At the DFT (PBEsol) level, Mn2FeIr2CoAl2 [P-4m2] shows a net magnetization of 0.9 μ_B/atom.
At the SevenNet-0 (machine-learned potential) level, Al4CuCoTa2 [R-3m] shows a C11 of 24.02 GPa, a C12 of 344.4 GPa, a C13 of 95.49 GPa, a C33 of 332.5 GPa and a C44 of 2.93 GPa.
According to r2SCAN meta-GGA, HfY2MgO6 [R-3] has a formation enthalpy of -3.7 eV per atom.
According to SevenNet-0 (machine-learned potential), ordered Ti0.5Hf0.5Mn2 [P-3m1] has a bulk elastic modulus of 183 GPa.
According to DFT (PBEsol), LaLiTe2 [R-3m] has a lattice constant a of 4.496 Å, a c of 20.77 Å, a crystal density of 5.495 g cm⁻³ and an average distance from each atom to its closest neighbor of 3.090 Å.
At the HSE06 hybrid DFT level, Mo4Bi3LuN12 [C2] shows a theoretical minimum direct band gap of 1.896 eV.
At the HSEsol level, GaMn16Ge [C2/m] shows a DOS within ~0.4 eV of E_F of 0.548 states/eV per atom.
According to r2SCAN meta-GGA, CdHg4SeTe4 [Imm2] has a lattice constant a of 4.616 Å, a cell parameter along the b axis of 4.617 Å, a c of 32.20 Å, a crystal density of 7.279 g cm⁻³ and an average distance from each atom to its closest neighbor of 2.803 Å.
At the DFT (PBE) level, Co13Fe8Zr2B6 [Fm-3m] shows a theoretical E_g sampled on the k-grid (possibly larger than the full-zone gap, set to 0 when less than 0.1 eV) of 0.00 eV.
According to DFT (PBEsol), V4CrCN4 [I4mm] has a formation enthalpy of -0.9 eV per atom.
According to EAM (force field), W5Ti4Al [P4/mmm] (remark: doubtful: it relaxed to a cell whose proportions differ from the given one's by over 8%) has a V/N of 17 Å³/atom.
At the DFT (PBEsol) level, TiIn3Sc3Se8 [R-3m] shows a crystal density of 5.248 g cm⁻³, an average distance from each atom to its closest neighbor of 2.712 Å, a lattice constant a of 7.553 Å, a c of 22.27 Å and a ⟨d_NN⟩ (Ti site, 6-fold coordination) of 2.590 Å.
According to r2SCAN meta-GGA, AuAg3Sb4Te4 [P-1] (P-1 site ordering, fraction of unlike pairs = 33%) has a DOS within ~0.4 eV of E_F of 0.279 states/eV per atom.
According to TASK, TaAg3S3Te [R3m] has a CBM effective mass of 1.51 m_0.
According to HSE06 hybrid DFT, CaLaIr4As4 [P4/mmm] (+3% biaxial strain in the (001) plane) has a DOS within ~0.2 eV of E_F of 0.356 states/eV per atom.
According to PET-MAD-S 1.6 (machine-learned potential), AlCuBr4 [I-4] has a V/N of 30 Å³/atom. Measurements on AlCuBr4 (P-42c) find a volume of 29.04 Å³/atom (293 K, diffraction).